First-principles data

We ran PBE+D3 on indium monophosphide [P4/nmm, No. 129] (remark: doubtful: it includes the strain energy of another functional's geometry) and found that its E_f is 0.11 eV atom⁻¹. As measured, InP (F-43m) has a formation enthalpy of -75 kJ/mol (298 K, thermochemical tables).
When Re3WS6Se2 [P3m1, No. 156] is calculated with DFT (PBE) (remark: doubtful: it includes the strain energy of another functional's geometry), the E_f is -0.33 eV atom⁻¹.
We ran DFT (PBE) on a sheet of LaOBiS2 and found that its E_f is -1.74 eV atom⁻¹.
We ran DFT (PBEsol) on Ru3NiPt2Al6 [Cmmm, No. 65] and found that its E_f is -0.84 eV atom⁻¹.
We ran DFT (PBE) on LaY3Zr4O14 [R-3m] and found that its E_f is -3.49 eV atom⁻¹.
When Tl2GeCl3I3 [R3m] is calculated with DFT (PBE), the E_f is -0.70 eV atom⁻¹.
When HfZrO4 [P21/m] is calculated with DFT (PBE), the E_f is -3.41 eV atom⁻¹.
When a sheet of ZrSnS2Se2 [Pm] (1 layer) is calculated with DFT-LDA (remark: doubtful: it includes the strain energy of another functional's geometry), the E_f is -0.90 eV atom⁻¹.
We ran DFT (PBE) on rock-salt potassium fluoride and found that its E_f is -2.71 eV atom⁻¹. When it is measured, the formation enthalpy is -567.3 kJ/mol (298 K).
When Hf2CO [R-3m, No. 166] is calculated with DFT (PBE), the E_f is -1.85 eV atom⁻¹.
When Mg3La [Fm-3m] is calculated with r2SCAN meta-GGA (remark: doubtful: it includes the strain energy of another functional's geometry), the E_f is -0.15 eV atom⁻¹. As measured, Mg3La (Fm-3m) has a formation enthalpy of -12.9 kcal/mol (298 K).
When orthorhombic tridymite (silicon(IV) oxide) [C2221, No. 20] is calculated with PBE+D3(BJ) (remark: doubtful: it includes the strain energy of another functional's geometry), the E_f is -2.71 eV atom⁻¹. When SiO2 (phase not stated) is measured, the formation enthalpy is -217.7 kcal/mol (298 K, crystalline).
We ran DFT (PBE) on ordered SnS0.5Te0.5 [R-3m, No. 166] and found that its E_f is -0.33 eV atom⁻¹.
We ran PET-OMat-S (machine-learned potential) on ordered ZnS0.5Se0.5 [P63mc, No. 186] and found that its E_f is -0.75 eV atom⁻¹.
We ran r2SCAN meta-GGA on In2GaSe3 [P1, No. 1] (remark: doubtful: it includes the strain energy of another functional's geometry) and found that its E_f is -0.67 eV atom⁻¹.
When Cu4InGaAl2O8 [P2/m] is calculated with r2SCAN meta-GGA (remark: doubtful: it includes the strain energy of another functional's geometry), the E_f is -1.83 eV atom⁻¹.
When HfSnO4 [I41/amd, No. 141] is calculated with DFT (PBEsol) (remark: doubtful: it includes the strain energy of another functional's geometry), the E_f is -2.44 eV atom⁻¹.
We ran BLYP on RuCuAl2 [P4/mmm, No. 123] (remark: doubtful: it includes the strain energy of another functional's geometry) and found that its E_f is -0.47 eV atom⁻¹.
We ran DFT-LDA on CoAl2 [P-3m1, No. 164] (remark: doubtful: it includes the strain energy of another functional's geometry) and found that its E_f is -0.25 eV atom⁻¹.
When MoReS2Te2 [Cm, No. 8] is calculated with optB86b-vdW (remark: doubtful: it includes the strain energy of another functional's geometry), the E_f is -0.35 eV atom⁻¹.
We ran r2SCAN meta-GGA on tetragonal germanium(IV) oxide (remark: doubtful: it includes the strain energy of another functional's geometry) and found that its E_f is -1.86 eV atom⁻¹. In experiments on GeO2 (P42/mnm), the formation enthalpy is -580 kJ/mol (tetragonal, 298 K).
We ran DFT (PBEsol) on HfZrSi2Se2 [Imma] and found that its E_f is -1.13 eV atom⁻¹.
We ran PET-OMat-S (machine-learned potential) on YAg3AuIn [R3m, No. 160] and found that its E_f is -0.33 eV atom⁻¹.
When zinc-blende carborundum is calculated with DFT-LDA (remark: doubtful: it includes the strain energy of another functional's geometry), the E_f is -0.26 eV atom⁻¹. In experiments on it, the formation enthalpy is -73.1 kJ/mol (give or take 0.033, at 298 K).